DFT results

Crystal & Space group & Case & Theory & Remark & Result & experimental value \\
\hline
AuCuSn$_2$ & P3m1 & -3.6% isotropic strain within the (0001) plane & r²SCAN & doubtful & strain-induced change in total energy 30.43 meV/atom & - \\
Mn$_5$ZnO$_8$ & F$\bar{4}$3m & - & MACE-MPA-0 (machine-learned potential) & without LO-TO splitting & ω$_{max}$(Γ) 503 cm-1 & - \\
B2 MnAu & - & - & PBEsol+SOC & - & net magnetization 0.00 μB/atom & - \\
TaNbCN & P3m1 & - & GGA-PBE & - & electronic density of states near the Fermi level (within about 0.2 eV) 0.625 states/eV per atom & - \\
HZO & P$\bar{4}$m2 & uniaxially strained by -0.5% along [001] & AM05 & - & mean atomic volume 10.9 Å3/atom & - \\
chalcopyrite ZnSnP2 & I-42d & -3% uniaxial strain along [001] & GGA-PBEsol & - & calculated energy band gap 0.75 eV & unstrained ZnSnP2 (I-42d): band gap = 1.66 eV \\
GdLaPt$_4$ & F$\bar{4}$3m & - & PET-OMat-S (machine-learned potential) & - & G$_H$ 54.07 GPa; aggregate Young's modulus Y (VRH) 144.3 GPa; elastic stiffness c11 201.2 GPa; elastic stiffness c12 117.0 GPa; elastic stiffness c44 63.90 GPa & - \\
SrTi$_2$PbO$_6$ & P4/mmm & under 2 GPa pressure & r²SCAN & doubtful & lattice parameter c 7.830 angstrom & - \\
BiFe$_2$SbO$_6$ & Cm & - & GGA-PBE & - & mean atomic volume 14.4 Å3/atom & - \\
Zn$_2$SSe & P$\bar{4}$m2 & - & GGA-PBEsol & - & ρ$_{calc}$ 4.830 g/cm3; mean nearest-neighbor separation 2.361 angstrom; lattice parameter a 3.888 angstrom; lattice parameter c 5.499 angstrom; mean bond length between the Zn site and its 4 nearest neighbours 2.382 angstrom & - \\
cubic perovskite magnesium titanate & - & - & GW (G₀W₀@PBEsol) & - & calculated lowest direct band-gap energy E$_{dir}$ 3.180 eV & MgTiO3 (geikielite, R-3): band gap = 3.7 eV \\
SrAu$_5$ & P6/mmm & uniaxially strained by -1.5% along [0001] & DFT-LDA & - & mean atomic volume 20.4 Å3/atom & unstrained SrAu5 (P6/mmm): volume = 21.10 Å³/atom (diffraction) \\
Ga$_2$NSb & P3m1 & - & GGA-PBE & doubtful & lattice parameter c 34.40 angstrom & - \\
AgInPCl & P$\bar{6}$m2 & under 2 GPa pressure & SCAN & - & mean atomic volume 24.4 Å3/atom & - \\
TaTiV$_2$O$_8$ & Cm & - & MACE-MPA-0 (machine-learned potential) & - & bulk modulus B$_0$ 149 GPa & - \\
ScGe2TaO6 & Fm-3m & - & mBJ & - & effective mass of electrons 0.35 m_0 & - \\